Calculations on SiSb4Te7 (space group P-3m1) with vdW-DF3-opt2 (remark: doubtful: the gap is so narrow that the bands may be crossed or inverted) yield a computed min. direct gap of 0.064 eV.
With DFT-LDA, we obtain for carbon dioxide (space group Pbcn) an atomic volume of 12.6 A^3/atom. In the lab, CO2 (Pa-3) shows a volume of 14.82 Å³/atom (150 K, diffraction).
With r²SCAN+D3(BJ), we obtain for C4H11NO2S (space group Pmn21) a harmonic mean of the directional hole effective masses of 1.476 m_0.
With MN12-SX, we obtain for C2H10N2OS3W (space group P21/c) a computed band gap of 3.53 eV.
With r²SCAN+rVV10, we obtain for CeFeGe2 (space group Cmcm) an electronic DOS in a window of about ±0.2 eV centered on the Fermi energy of 1.197 states/eV per atom.
With r²SCAN+SOC, we obtain for gold(II) sulfate (space group I-4) (remark: doubtful: a missing or small moment may come from starting with too little spin, or none) an electronic DOS in a window of about ±0.2 eV centered on the Fermi energy of 0.696 states/eV per atom.
Calculations on Sr2MgAl3 (space group Cm) with r2SCAN meta-GGA yield an E_f of -0.23 eV/atom.
Calculations on SnSeTe (space group C2/m) (-1% isotropic strain within the (100) plane) with DFT (PBEsol) yield a unit-cell parameter a of 13.31 Å, a cell length b of 4.018 Å, a unit-cell parameter c of 7.017 Å, a ρ of 6.585 g cm⁻³, an average nearest-neighbor distance ⟨dNN⟩ of 2.841 Å and a minimum distance from Te to its nearest neighbors of 2.967 Å.
With HSE06 hybrid DFT, we obtain for ZnCdH4F8 (space group F222) an E_f of -1.94 eV/atom.
With r²SCAN+D3(BJ), we obtain for SrPbCl6 (space group R-3m) (remark: doubtful) a unit-cell parameter a of 11.26 Å.
Calculations on Ga3BN2Sb2 (space group Pm) with rVV10 yield an electronic DOS in a window of about ±0.2 eV centered on the Fermi energy of 0.272 states/eV per atom.
With rev-vdW-DF2, we obtain for tungsten disulfide (space group P-6m2) ((0001) plane strained biaxially by +1.5%, remaining dimensions unchanged) (remark: doubtful) an electron band mass of 0.45 m_0.
With HISS, we obtain for LaYAsSb (space group R3m) an electronic DOS in a window of about ±0.2 eV centered on the Fermi energy of 0.061 states/eV per atom.
Calculations on C8H5FN4 (space group P-1) (at 3 gigapascals) with vdW-DF3-opt2 yield a computed band gap of 2.12 eV.
With SevenNet-l3i5+D3(BJ) (machine-learned potential), we obtain for weberite-type Na2NiCrF7 (-1% isotropic strain within the (001) plane) an elastic strain energy of 1.128 meV atom⁻¹ and an average in-plane normal stress (+ tensile, − compressive) of -1.449 GPa.
With PBEsol+DMFT, we obtain for Sr2FeMoO6 (space group P4/mmm) a largest paramagnetic-state d-shell local moment at long times of 4.498 Bohr magnetons and a largest instantaneous d-shell magnetic moment of 4.557 Bohr magnetons.
Calculations on Ti2ZrSe2Te4 (space group P3m1) (-1.6% isotropic strain within the (0001) plane) with HSE06 hybrid DFT yield a computed band gap of 0.00 eV.
With DFT (PBEsol), we obtain for La2ZnIrO6 (space group P21/c) (at 2.5 gigapascals) an electronic DOS in a window of about ±0.4 eV centered on the Fermi energy of 0.529 states/eV per atom, an electron spin polarization in an energy window around EF of -28.92 % and a max. atomic spin moment ms of 0.512 Bohr magnetons. Measurements on La2ZnIrO6 (monoclinic double perovskite, P21/c) at ambient pressure find an ordered moment of 0.87 μB (for Ir, 1.8 K, neutron powder diffraction).
Calculations on Pd6MnNiS8 (space group P2/m) (+0.5% uniaxial deformation along [100]) with BEEF-vdW yield a total magnetic moment per atom of 0.23 Bohr magnetons per atom.
Calculations on Rh4Fe (space group R-3m) (at 4 gigapascals) with DFT (PBEsol) yield an electronic DOS in a window of about ±0.2 eV centered on the Fermi energy of 1.268 states/eV per atom, an electron spin polarization in an energy window around EF of -3.47 % and a max. atomic spin moment ms of 2.504 Bohr magnetons.
Calculations on Cu4Ag2Al9 (space group C2) with SCAN+rVV10 yield an electronic DOS in a window of about ±0.4 eV centered on the Fermi energy of 0.299 states/eV per atom.
Calculations on PbSnO2 (space group Pmmn) (lattice fixed to that of BaSnO2) with r²SCAN+rVV10 yield a computed band gap of 0.79 eV.
With r²SCAN-L, we obtain for Ti3Au2In (space group P4/mmm) (at 8 GPa) a computed band gap of 0.00 eV.
With MACE-MPA-0 (machine-learned potential), we obtain for MnIr2In4 (space group R-3m) (remark: not the ground state) an E_f of -0.10 eV/atom.
Calculations on americium dibromide (space group P21/c) with EV93 yield a max. atomic spin moment ms of 6.913 Bohr magnetons.
With SevenNet-0 (machine-learned potential), we obtain for lithium niobite (LiNbO2) (-3.6% uniaxial deformation along [11-20]) an atomic volume of 9.8 A^3/atom. In experiments on unstrained LiNbO2 (P63/mmc), the volume is 9.66 Å³/atom (diffraction).
Calculations on Nb2Mo3Se10 (space group Cm) ((001) plane strained biaxially by -3.6%, remaining dimensions unchanged) with GFN1-xTB (tight binding) (remark: doubtful: it relaxed to a cell whose proportions differ from the given one's by over 8%) yield an electronic DOS in a window of about ±0.4 eV centered on the Fermi energy of 0.577 states/eV per atom, an elastic strain energy of 24.97 meV atom⁻¹ and an average in-plane normal stress (+ tensile, − compressive) of -7.021 GPa.
Calculations on AgCu4NiBi2 (space group Pm) with DFT (PBEsol) yield an E_f of 0.13 eV/atom.
With evGW0@r²SCAN, we obtain for Bi3GaS3Te3 (space group Pm) (+2.4% isotropic strain within the (001) plane) a computed band gap of 1.15 eV.
With r2SCAN meta-GGA, we obtain for SrSnZr2O6 (space group R3) (at 4 gigapascals) a unit-cell parameter a of 5.715 Å, a unit-cell parameter c of 14.95 Å, a ρ of 5.710 g cm⁻³ and an average nearest-neighbor distance ⟨dNN⟩ of 2.120 Å.
Calculations on IrCuZn6 (space group Pmm2) with r2SCAN meta-GGA yield an atomic volume of 13.4 A^3/atom.
Calculations on γ-TiAl (space group P4/mmm) (+1% uniaxial strain along [001]) with EAM (force field) yield an elastic strain energy of 0.674 meV atom⁻¹ and a longitudinal stress in uniaxial tension (+) or compression (−) of 1.320 GPa.